First-principles data

Compound; Symmetry; Case; Functional; Remark; Result; measured
Zn2AuY3; P4/mmm, #123; -; AM05; -; density of states within about 0.2 eV of the Fermi level 0.821 states/eV per atom; -
Ni2RhLu3; P4/mmm, #123; -; PBEsol; -; "density of states within about 0.2 eV of the Fermi level 0.572 states/eV per atom; shear modulus (Hill average) 46.54 GPa; Young's modulus (Hill average) 123.1 GPa; elastic constant C11 171.9 GPa; elastic constant C12 82.95 GPa; elastic constant C13 90.45 GPa"; -
AlIrMo; Imma, #74; -; WC; -; density of states within about 0.2 eV of the Fermi level 0.704 states/eV per atom; -
ordered Ba0.5Ca0.5N2; C2, #5; -; r²SCAN+D3(BJ); -; density of states within about 0.2 eV of the Fermi level 0.463 states/eV per atom; -
Sc4AsSb2Bi; P2/m, #10; (001) in-plane biaxial strain of -3.6%; LDA; -; density of states within about 0.2 eV of the Fermi level 0.214 states/eV per atom; -
ScZrRhCu; F-43m; -; LDA; -; "density of states within about 0.2 eV of the Fermi level 0.739 states/eV per atom; mean Fermi velocity 3.951 10⁵ m/s"; -
Cr2TiSiC4; P3m1, #156; -; BEEF-vdW; -; density of states within about 0.2 eV of the Fermi level 0.390 states/eV per atom; -
CdSiN2; I-4m2, #119; -; PBEsol; -; density of states within about 0.2 eV of the Fermi level 0.132 states/eV per atom; -
Pb2Si3; C2/m, #12; at the lattice parameters of Sn2Si3; PBEsol; -; density of states within about 0.2 eV of the Fermi level 0.111 states/eV per atom; -
InNiY; P-62m, #189; -; PBEsol; -; density of states within about 0.2 eV of the Fermi level 0.800 states/eV per atom; -
ScAg2Ge; P4/mmm, #123; -; rVV10; -; density of states within about 0.2 eV of the Fermi level 0.621 states/eV per atom; -
Pd2NiMg; P4/mmm, #123; -; HSE06; doubtful; "density of states within about 0.2 eV of the Fermi level 0.494 states/eV per atom; mean Fermi velocity 4.555 10⁵ m/s"; -
NiRhTa; P63/mmc, #194; -; WC; doubtful; density of states within about 0.2 eV of the Fermi level 0.421 states/eV per atom; -
L10 NiFe; P4/mmm; -; LAK; -; "density of states within about 0.2 eV of the Fermi level 0.682 states/eV per atom; spin polarisation near the Fermi level -65.50 %; largest spin moment on one atom 3.083 μB"; NiFe (alloy, Fm-3m): ordered moment 2.6 μB (for Fe, neutron diffuse scattering)
Zn2MgBa; Fm-3m, #225; -; WC; -; "density of states within about 0.2 eV of the Fermi level 0.605 states/eV per atom; mean Fermi velocity 4.155 10⁵ m/s"; -
ZnYCa; I4mm, #107; -; rMS-RPBEl; -; "density of states within about 0.2 eV of the Fermi level 1.005 states/eV per atom; mean Fermi velocity 2.615 10⁵ m/s"; -
Zn2AgSc; F-43m, #216; -; LDA+SOC; -; "density of states within about 0.2 eV of the Fermi level 0.424 states/eV per atom; mean Fermi velocity 5.792 10⁵ m/s"; -
PbO2; C2/m; +3% uniaxial strain along [010]; WC; -; density of states within about 0.2 eV of the Fermi level 0.194 states/eV per atom; -
L21 SnNi2V; -; -; LDA; -; "density of states within about 0.2 eV of the Fermi level 1.166 states/eV per atom; mean Fermi velocity 2.075 10⁵ m/s; spin polarisation near the Fermi level 32.16 %; largest spin moment on one atom 0.317 μB"; -
Y2SiSe; R-3m; -; HSE06; -; density of states within about 0.2 eV of the Fermi level 0.138 states/eV per atom; -
MgZrRu4; F-43m; -; r²SCAN; -; density of states within about 0.2 eV of the Fermi level 1.070 states/eV per atom; -
Al2CuPtTi2; P-6m2, #187; -; HSE06; -; density of states within about 0.2 eV of the Fermi level 0.560 states/eV per atom; -
HfTaTi2N4; Cmmm; -; PBEsol; -; "density of states within about 0.2 eV of the Fermi level 0.414 states/eV per atom; shear modulus (Hill average) 184.0 GPa; Young's modulus (Hill average) 460.5 GPa; Poisson's ratio (Hill average) 0.251; longitudinal speed of sound in a polycrystal 7.293 km/s; transverse speed of sound in a polycrystal 4.204 km/s"; -
Al3NiRh2; P4/mmm, #123; -; HSE06; -; density of states within about 0.2 eV of the Fermi level 0.255 states/eV per atom; -
Sn2Ca2SiP; P4mm, #99; at the lattice parameters of Ca2Sn2AsP; LDA; -; density of states within about 0.2 eV of the Fermi level 0.410 states/eV per atom; -
AuBa2O4; I4/mmm, #139; -; WC; -; density of states within about 0.2 eV of the Fermi level 0.145 states/eV per atom; -
Ga3Co4Mn; R-3m, #166; -; optB86b-vdW; -; "density of states within about 0.2 eV of the Fermi level 0.526 states/eV per atom; spin polarisation near the Fermi level 46.99 %; largest spin moment on one atom 2.997 μB"; -
Ti2CN; Pnnm, #58; at the lattice parameters of Zr2CN; r²SCAN+SOC; -; density of states within about 0.2 eV of the Fermi level 0.413 states/eV per atom; -
GaCuPt2; P4/mmm, #123; at the lattice parameters of Pt2CuAl; LDA; -; "density of states within about 0.2 eV of the Fermi level 0.191 states/eV per atom; mean Fermi velocity 5.828 10⁵ m/s"; -
ZnPt2Au; I-4m2, #119; (001) in-plane biaxial strain of -2%; r²SCAN; -; "density of states within about 0.2 eV of the Fermi level 0.604 states/eV per atom; mean Fermi velocity 4.393 10⁵ m/s; energy relative to the unstrained cell 5.858 meV/atom; mean in-plane stress, positive in tension -3.161 GPa"; -
Zn2Rh4TiGe; P4/mmm, #123; -; MS-PBEl; -; density of states within about 0.2 eV of the Fermi level 0.287 states/eV per atom; -
Ta2Se3; P21/m, #11; -; r²SCAN+SOC; -; density of states within about 0.2 eV of the Fermi level 0.373 states/eV per atom; -